We ran PET-OMat-S (machine-learned potential) on Pd2LaCaAs2 (C2/m) and found that its ω_max(Γ) of the simulation cell is 218.9 cm-1.
We ran EAM (force field) on Pd2AgAu (P2/m) and found that its ω_max(Γ) of the simulation cell is 199.6 cm-1 and its ΔH_mix relative to PdAg (R-3m) and PdAu (R-3m) is -4.054 meV atom⁻¹.
We ran DFT-PBEsol on B3AsPSb (Cm) and found that its ω_max(Γ) of the simulation cell is 761.1 cm-1 and its ΔH_mix relative to B3As2Sb (Imm2) and B3P2Sb (Imm2) is 3.051 meV atom⁻¹.
We ran DFT-HSE06 on IrCdRbI4Cl2 (C2) and found that its ω_max(Γ) of the simulation cell is 311.4 cm-1.
When MnP2 (P6/mmm) is calculated with PET-OMat-S (machine-learned potential) (remark: not the ground state; doubtful: it relaxed to a cell whose proportions differ from the given one's by over 8%), the ω_max(Γ) of the simulation cell is 285.8 cm-1.
When In2Al2PSb2As (Pmm2) is calculated with DFT-HSE06, the ω_max(Γ) of the simulation cell is 372.9 cm-1 and the ΔH_mix relative to In2Al2PAs3 (Pmm2) and In2Al2PSb3 (Pmm2) is 25.54 meV atom⁻¹.
When BiAgFr2Br5Cl (I4mm) is calculated with DFT-r2SCAN, the ω_max(Γ) of the simulation cell is 206.3 cm-1 and the ΔH_mix relative to Fr2AgBiCl6 (Fm-3m) and Fr2AgBiBr6 (Fm-3m) is 2.459 meV atom⁻¹.
When SbTaO4 (Pnc2) is calculated with MACE-MPA-0+D3(BJ) (machine-learned potential), the ω_max(Γ) of the simulation cell is 790.4 cm-1.
We ran GFN1-xTB (tight binding) on AlIn3NP3 (Cm) and found that its ω_max(Γ) of the simulation cell is 524.9 cm-1 and its ΔH_mix relative to In4NP3 (Cm) and Al4NP3 (Cm) is -172.6 meV atom⁻¹.
When YTaO4 (I41/amd) is calculated with DFT-PBEsol, the ω_max(Γ) of the simulation cell is 919.5 cm-1, the m_h* (harmonic average over directions) is 5.427 m₀, the G_H is 42.77 GPa, the aggregate Young's modulus Y (VRH) is 116.3 GPa, the elastic modulus C11 is 242.5 GPa and the elastic modulus C12 is 73.58 GPa. Experiment gives YTaO4 (P2/c) a Young's modulus of 182 GPa (film, nanoindentation).
When Co8Si3Ge (Pm-3m) is calculated with DFT-r2SCAN (remark: doubtful: the run may have ended in a false, metastable or unconverged electronic or spin state), the ω_max(Γ) of the simulation cell is 424.9 cm-1.
When LaTeCl (Pmmn) is calculated with rVV10, the ω_max(Γ) of the simulation cell is 201.8 cm-1.